PET-MAD-S 1.6 (machine-learned potential) run on Al₂NP (space group P3m1) finished: enthalpy of formation = -0.82 eV/atom
r2SCAN+rVV10 run on CdPbSe₂ (space group P6̄m2), on the lattice of CdSnSe2 finished: mean nearest-neighbour (NN) spacing = 2.682 angstrom, average distance from the Pb site to its 3 nearest neighbors = 2.828 angstrom
SevenNet-0 (machine-learned potential) run on GaAl₃O₆ (space group Cm) finished: enthalpy of formation = -2.75 eV/atom
PW91 run on Pb₂SnSe₃ (space group P3̄m1) (remark: without LO-TO splitting) finished: maximum zone-center phonon frequency (no LO-TO splitting) = 149 cm^-1
DFT-PBE run on rock-salt lead selenide (space group Fm3̄m) finished: shear modulus (VRH average) = 27.47 GPa, isotropic Young's modulus in the Voigt–Reuss–Hill (VRH) scheme = 68.98 GPa, second-order elastic constant C11 = 116.6 GPa, second-order elastic constant C12 = 12.26 GPa, second-order elastic constant C44 = 17.34 GPa, Voigt-Reuss-Hill Poisson ratio ν_VRH = 0.256 [lab value: shear modulus = 25.3 GPa (300 K, from measured sound speeds, ultrasonic pulse-echo), Young's modulus = 66.9 GPa (clausthalite), C11 = 124 GPa (300 K), C12 = 19.3 GPa (300 K), C44 = 15.53 GPa (cubic, single crystal, 298 K), Poisson's ratio = 0.29 (rock salt, ultrasonic sound velocity)]
DFT (LDA) run on Pb4SSe3 (space group Pmm2) finished: m_e* = 0.11 m_0
SCAN run on diplatinum silicide (space group P6₃/mmc), at 10 GPa finished: electronic DOS in a window of about ±0.2 eV centered on the Fermi energy = 0.397 states/eV per atom
DFT-PBE run on G-phase Sc₆Co₁₆Si₇ finished: highest spin moment of any atom = 0.450 μB